crystal  symmetry  system  method  remark  result  experimental value
α-PbO2-type stannic oxide  #60  +5.4% shear strain between [010] and [100]  DFT (r2SCAN)  without LO-TO splitting  ω_max(Γ) 754 cm⁻¹  unstrained SnO2 (rutile, P42/mnm): highest zone-centre phonon = 777 cm⁻¹ (single crystal, B2g mode)
Sc5Ga3N8  R-3m  -  hybrid DFT (HSE06)  -  ΔHf -1.3 eV per atom  -
orthorhombic Ba2Au3Pb  #25  on the lattice of Ba2Au3Ge  hybrid DFT (HSE06)  without LO-TO splitting  ω_max(Γ) 157 cm⁻¹  -
Pb4SSe2Te  Cmmm  -  DFT (PBEsol)  -  bulk elastic modulus 52 GPa  -
rhombohedral Cd4Zn3S5Te2  #160  +0.5% biaxial strain in the (0001) plane  DFT (r2SCAN)  -  energy relative to the unstrained structure 0.382 meV/atom; mean in-plane normal stress in the tension-positive convention 0.477 GPa  -
Ba2OBrI  C2/m  on the lattice of Sr2OBrI  r2SCAN+D4  without LO-TO splitting  ω_max(Γ) 441 cm⁻¹  -
orthorhombic SrMg2Ti2O7  #44  at 8 GPa  GW (G0W0 from PBE)  -  theoretical band-gap energy 3.9 eV  -
tetragonal beryllium selenide (BeSe)  #129  -  HSE06+BSE  -  589 nm refractive index with excitonic contributions included 2.531  -
rhombohedral In3Al4P7  #160  +3.6% uniaxial strain along [1-100]  DFT (PBEsol)  -  energy relative to the unstrained structure 9.387 meV/atom; tension-positive uniaxial stress 3.762 GPa  -
rhombohedral Cd2Fe3Si  #166  +2.4% biaxial strain in the (0001) plane, other dimensions held  DFT (LDA)  doubtful  energy relative to the unstrained structure 15.95 meV/atom  -
CdHgZn2Se4  P3m1  -  TASK  -  average electron effective mass 0.13 m_0  -
tetragonal ordered Mg0.5Hg0.5Te  #122  -  PET-OMAD-S (machine-learned potential)  -  elastic modulus C44 12.96 GPa; Poisson's ratio (Hill) 0.397; longitudinal wave velocity of the polycrystalline aggregate 2.859 km s⁻¹; transverse acoustic velocity vT in polycrystalline form 1.182 km s⁻¹; θD^el 123.0 K  -
monoclinic ordered Ge0.5Si1.5C3  #8  at 15 GPa  GFN1-xTB (tight binding)  doubtful: it relaxed to a cell whose proportions differ from the given one's by over 8%  volume per atom 10 Å³/atom  -
rhombohedral ScInS2  #160  -3.6% biaxial strain in the (0001) plane, other dimensions held  BLYP  -  theoretical Eg (direct) 1.700 eV  -
trigonal GaAlTeS  #156  -2.4% biaxial strain in the (0001) plane, other dimensions held  r2SCAN+D3(BJ)  -  ⟨dNN⟩ 2.434 Å; shortest S–neighbor distance in the first coordination shell 2.353 Å; distance from S to its farthest first-shell neighbor 2.353 Å  -
Al3BAs4  R3m  -  GFN1-xTB (tight binding)  -  volume per atom 20 Å³/atom  -
tetragonal Cr5S4  #87  -  PET-OMat-S (machine-learned potential)  not the ground state  elastic modulus C44 102.2 GPa; Poisson's ratio (Hill) 0.056; longitudinal wave velocity of the polycrystalline aggregate 5.673 km s⁻¹; transverse acoustic velocity vT in polycrystalline form 3.891 km s⁻¹; θD^el 530.6 K  -
cubic La2ZnSi  #225  -  BLYP  -  DOS within ~0.2 eV of EF 0.760 states/eV per atom; average Fermi velocity 3.550 10⁵ m/s  -
trigonal BaLaPd2P2  #164  at 1.5 GPa  HSEsol+SOC  -  DOS within ~0.2 eV of EF 0.206 states/eV per atom  -
monoclinic AlB5P5As  #6  -  PET-OMat-S (machine-learned potential)  -  lowest ω_opt(Γ) (< 0 if imaginary) 81.48 cm⁻¹  -
zircon-type yttrium orthovanadate  -  -  PET-OMat-S (machine-learned potential)  -  orientation-averaged phonon thermal conductivity at 300 K 7.013 W m-1 K-1; κ_lat ⊥ c at 300 K 5.859 W m-1 K-1; lattice thermal conductivity κL along c at 300 K 9.322 W m-1 K-1; direction-averaged lattice contribution to the thermal conductivity at 300 K with every element isotopically pure 7.024 W m-1 K-1  thermal conductivity = 8.9 W/(m K) (in the basal plane, 295 K, quasi-one-dimensional flash method), thermal conductivity = 9.5 W/(m K) (single crystal, along c, undoped, approximate literature average)
Na2LiPO4  I-42m  -  AM05  -  average electron effective mass 0.54 m_0  -
Ta4NbMoC3  P3m1  -  DFT (PBEsol)  -  volume per atom 13 Å³/atom  -
orthorhombic Ba2Sr2O3  #35  -  MACE-MPA-0+D3(BJ) (machine-learned potential)  -  bulk elastic modulus 28 GPa  -